DFT results

formula & symmetry & case & method & remark & result & experiment \\
\hline
LiAg & No. 141 & - & WC & - & formation energy from the elements -0.21 eV/atom & - \\
Y3Sc5N8 & No. 25 & - & GGA-PBEsol & - & unit cell dimension a 3.260 Å; b-axis lattice constant 9.269 Å; unit cell dimension c 6.540 Å & - \\
Ta2NbC3 & No. 164 & neutral vacancy on the C sublattice (next to 6 Ta), 24-site supercell, all Δμ = 0 relative to the elemental phases & r²SCAN & - & formation enthalpy 0.89 eV & - \\
rosiaite (lead metaantimonate) & - & - & GGA-PBE & - & formation energy from the elements -1.36 eV/atom & - \\
BST50 & No. 107 & - & PBEsol+U & doubtful & cell volume per atom 12.4 Å³/atom & - \\
SbNbO4 & Pna21 & neutral Nb interstitial, 48-atom cell & HSE06@PBE & - & theoretical energy gap between occupied and unoccupied states 1.091 eV; total spin moment per cell 1 μ_B; max. atomic spin moment m_s 0.439 μ_B & - \\
YSc2InAlN5 & No. 44 & - & r²SCAN & - & formation energy from the elements -1.44 eV/atom & - \\
beta-gallium oxide & No. 12 & (100) surface plane, 17.9 Å thick layer & HSE06@PBE & - & EA 4.43 eV & electron affinity 4 eV (single crystal, (100) face, photoemission spectroscopy) \\
Be5CdO6 & No. 8 & neutral vacancy on the O sublattice (site 5 of 6), 36-site supercell, all Δμ = 0 relative to the elemental phases & LDA & - & formation enthalpy 6.31 eV & - \\
Pb3ZrTi2O9 & No. 6 & neutral Zr-on-Pb antisite defect (4-fold site), 30-site supercell & HSEsol & - & theoretical widest band gap in the vicinity of the Fermi level 3.358 eV; theoretical energy gap between occupied and unoccupied states 0.000 eV & - \\
Ga3PAsSb & No. 156 & Si replacing Ga (next to 1 As and 3 P), site fraction 1/12 & GGA-PBE & - & unit cell dimension a 4.137 Å; unit cell dimension c 10.05 Å; average distance from the dopant site to its 4 nearest neighbors 2.402 Å; per-atom volume change ΔV/V_0 0.093 % & - \\
indium nitride & - & - & GGA-PBE & - & cell volume per atom 16.3 Å³/atom & volume 15.39 Å³/atom (diffraction) \\
cubic potassium antimonide & No. 225 & - & PW91 & doubtful: it includes the strain energy of another functional's geometry & formation energy from the elements -0.40 eV/atom & K3Sb (hexagonal DO18, P63/mmc): formation enthalpy -188 kJ/mol (298 K) \\
monoclinic tricobalt tetraselenide & - & (001) surface plane, 15.8 Å thick layer & GGA-PBEsol & - & theoretical E_g 0.00 eV & - \\
Sr2ZrTiO6 & No. 87 & N replacing O (6-fold site), x_N = 16.7% & r²SCAN & - & unit cell dimension a 5.658 Å; unit cell dimension c 8.264 Å; average distance from the dopant site to its 2 nearest neighbors 2.088 Å; per-atom volume change ΔV/V_0 2.102 % & - \\
fluorite-type PtIn2 & - & (111) surface plane, 14.9 Å thick layer & GGA-PBE & - & surface energy 0.72 J m⁻² & - \\
TiNbB2 & Amm2 & (010) surface, 4.9 Å film & LDA & doubtful: it includes the strain energy of another functional's geometry & surface energy 4.09 J m⁻² & - \\
InGaAs2 & No. 160 & (11-20) surface plane, 8.4 Å thick layer & GGA-PBE & - & E_vac − E_VBM 4.94 eV & - \\
Ge3Sn & No. 31 & - & GGA-PBEsol & - & cell volume per atom 25.6 Å³/atom & - \\
NbTi3Si4 & Pmmm & neutral Si vacancy (next to 4 Si and 8 Ti), 32-atom cell, from the pure elements & r²SCAN & - & formation enthalpy 1.91 eV & - \\
WMoS2Se2 & No. 187 & Sb replacing W, site fraction 1/4 & LDA & doubtful: it includes the strain energy of another functional's geometry & ΔE_sub 5.04 eV & - \\
NbW3S4Se4 & No. 160 & two-dimensional (2D) nanosheet, 2L & LDA & - & theoretical E_g 0.00 eV & - \\
γ-stannous fluoride & - & Sb replacing Sn, site fraction 1/8 & rSCAN & - & total spin moment per cell 1 μ_B; max. atomic spin moment m_s 0.300 μ_B & - \\
IrNiSi2 & Pmc21 & (010) surface, 17.9 Å film & GGA-PBE & - & average DOS within approximately ±0.2 eV of the Fermi level 0.329 states/eV per atom & - \\